Computed values

double perovskite Ba₂GdNbO₆ in I4/m by HSE06 hybrid DFT -> computed band gap 4.59 eV
Na₅Al₃F₁₄ in P4/mnc by HSE06 hybrid DFT -> computed band gap 8.96 eV
RbTi2(PO4)3 in R-3c by r2SCANh -> computed band gap 4.13 eV
K2Sn2S5 in C2/c, on the r2SCAN+rVV10 structure by G0W0@PBE -> computed band gap 2.55 eV [measured: band gap = 2.36 eV (monoclinic)]
CsPbI₂Br in Pnma, on the r2SCAN+rVV10 structure by G0W0@PBE -> computed band gap 2.99 eV
skutterudite CoAs3 in Im-3 by HSEsol -> computed band gap 0.50 eV [measured: band gap = 0.25 eV (thermal gap, approximate)]
Li₂In₂GeS₆ in Cc, on the r2SCAN structure by an optimally tuned hybrid with spin-orbit coupling -> computed band gap 3.82 eV [measured: band gap = 3.45 eV (powder)]
Zn₂MoO₄(SeO₃) in P2₁, on the r2SCAN structure by r2SCAN with spin-orbit coupling -> computed band gap 4.15 eV
scheelite SrWO₄ in I4₁/a, on the r2SCAN structure by PBE0 -> computed band gap 6.85 eV
Ca₁₂Al₁₄O₃₃ in I4̄ by HSEsol -> computed band gap 3.27 eV [measured: Ca12Al14O33 (I-43d): band gap = 6.5 eV (undoped insulator, to cage conduction band)]
Ba₃P₃O₁₀Cl in Pca2₁, on the r2SCAN structure by G0W0@r2SCAN, plus r2SCAN's shift by spin-orbit coupling -> computed band gap 8.42 eV
Ba₅Nb₄O₁₅ in P3̄m1, on the r2SCAN structure by B3LYP -> computed band gap 4.51 eV [measured: band gap = 3.59 eV (powder, UV-vis diffuse reflectance)]